Simulation summary

crystal & symmetry & case & lab value & functional & remark & result \\
\hline
Li$_{2}$BaGa$_{2}$ & I4/mmm & - & - & GGA-PBEsol & - & ΔH$_{f}$ -0.29 eV/atom \\
Sr4FeMoO8 & Cmmm & - & - & PBE+U & - & volume 14.3 Å^3/atom \\
MnSe & R-3m & -2% biaxial strain in the (11-20) plane & - & GGA-PBEsol & - & highest zone-center phonon frequency of the computed cell 184.0 cm⁻¹; largest on-site spin moment 4.002 μB; ΔE vs. the undeformed cell 6.555 meV/atom; mean in-plane normal stress in the tension-positive convention -2.889 GPa \\
Zr$_{2}$CN & P4/mmm & -1.5% biaxial strain in the (100) plane & - & GGA-PBE & - & volume 12.4 Å^3/atom \\
InN & F-43m & - & InN (wurtzite, P63mc): Knoop hardness = 1140 kgf/mm², Debye temperature = 660 K (calorimetric, calorimetry) & PW91 & - & empirically predicted hardness H$_{V}$ 7.994 GPa; v$_{L}$ (polycrystal) 5.388 km/s; S-wave velocity of the polycrystalline material 2.810 km/s; elastic Debye temperature θ$_{D}$ 371.8 K \\
MoW$_{3}$S$_{2}$Se$_{6}$ & - & ultrathin sheet, +2% biaxial strain in its plane & - & PW91 & doubtful & electron affinity χ 4.14 eV \\
CoPdSi$_{2}$ & P2$_{1}$ & on the lattice of CoNiSi2 & - & WC & - & DOS within ~0.2 eV of E$_{F}$ 0.370 states/eV per atom \\
Ba2HfNbO6 & P4/mmm & at 8 GPa & - & GGA-PBEsol & - & DOS within ~0.2 eV of E$_{F}$ 0.203 states/eV per atom \\
W2ZrN3 & Immm & - & - & SevenNet-0 (machine-learned potential) & doubtful: it relaxed to a cell whose proportions differ from the given one's by over 8% & ΔH$_{f}$ -0.59 eV/atom \\
ordered MgS$_{0.5}$Se$_{0.5}$ & Cm & - & - & GGA-PBE & - & calculated minimum direct energy gap 2.852 eV \\
MnP-type FeP & Pnma & - & ordered moment = 0.4 μB (for Fe, roughly, by neutron diffraction) & GGA-PBEsol & - & DOS within ~0.2 eV of E$_{F}$ 0.285 states/eV per atom; largest on-site spin moment 0.580 μB \\
zabuyelite (Li$_{2}$CO$_{3}$) & C2/c & -0.75% biaxial strain in the (100) plane & - & GLLB-SC & - & average electron effective mass 2.81 m0 \\
Mg$_{2}$CdZnO$_{4}$ & Pm & +2% biaxial strain in the (001) plane & - & GGA-PBEsol & doubtful & mean high-frequency relative permittivity 4.239; long-wavelength refractive index n$_{∞}$ averaged over polarisation directions 2.059 \\
VAl & P-6m2 & - & - & PW91 & - & calculated bandgap energy 0.00 eV \\
WPtSi & Cmcm & - & - & DFT-LDA & - & volume 14.5 Å^3/atom \\
wurtzite ZnO & P63mc & - & band gap = 3.37 eV (powder, 10 K, photoluminescence) & PBE0@PBE & - & calculated bandgap energy 3.17 eV \\
Zr$_{3}$Si$_{3}$N$_{8}$ & R-3m & - & - & PET-MAD-S 1.6 (machine-learned potential) & - & incompressibility 246 GPa \\
CaLaAlO$_{4}$ & I4mm & - & - & r²SCAN & - & average electron effective mass 0.65 m0 \\
4H-BaMnO$_{3}$ & - & - & - & GGA-PBEsol & not the ground state & net magnetization 0.60 μB/atom \\
V$_{3}$Hf$_{2}$Ta$_{3}$C$_{8}$ & Pm & +3% biaxial strain in the (100) plane, other dimensions held & - & r²SCAN+rVV10 & - & DOS within ~0.4 eV of E$_{F}$ 0.474 states/eV per atom \\
PbCdF$_{4}$ & P4/mmm & +1.5% uniaxial strain along [110] & - & SevenNet-l3i5 (machine-learned potential) & - & ΔE vs. the undeformed cell 1.036 meV/atom; uniaxial stress (tension positive) 1.412 GPa \\
L12 NbRu$_{3}$ & Pm-3m & -0.8% biaxial strain in the (001) plane & - & GGA-PBEsol & - & DOS within ~0.2 eV of E$_{F}$ 1.082 states/eV per atom; average electron speed at the Fermi level 4.974 10⁵ m/s; ΔE vs. the undeformed cell 2.246 meV/atom; mean in-plane normal stress in the tension-positive convention -3.132 GPa \\
Ge7Si3 & R3m & +0.5% biaxial strain in the (11-20) plane & - & GFN1-xTB (tight binding) & - & ΔE vs. the undeformed cell 0.520 meV/atom; mean in-plane normal stress in the tension-positive convention 0.692 GPa \\
ordered Al$_{2}$Se$_{1.5}$Te$_{1.5}$ & P2/m & -0.5% biaxial strain in the (001) plane & - & PBE+D3(BJ) & - & volume 23.9 Å^3/atom \\